Computed values

Na₃CuI₄ (R-3m) (at 0.5 GPa) was studied in MACE-MPA-0 (machine-learned potential), where its volume equals 31 Å³ per atom.

Within CHGNet 0.3.0 (machine-learned potential), FeB₂ (P6/mmm) is found to have a volume of 7 Å³ per atom. As measured, it has a volume of 8.12 Å³/atom (diffraction).

Sr2Mn6Si5 (I4/mmm) was studied in DFT (PBE), where its volume equals 17 Å³ per atom.

Within r2SCAN+rVV10, Bi₃Se₄ (R-3m) is found to have a volume of 29 Å³ per atom. In experiments on it, the volume is 29.67 Å³/atom (diffraction).

KCuH₃ (I4/mcm) (-1.2% uniaxial strain along [110]) was studied in r2SCAN meta-GGA, where its volume equals 12 Å³ per atom.

TaNbSe₅ (I4mm) (at 4 GPa) was studied in MACE-MPA-0 (machine-learned potential), where its volume equals 36 Å³ per atom.

ScHf2Nb (Pmm2) (-2% biaxial strain in the (001) plane) was studied in DFT (PBEsol), where its volume equals 20 Å³ per atom.

Within DFT (PBE), KLaZr₂O₆ (Pmm2) is found to have a volume of 15 Å³ per atom.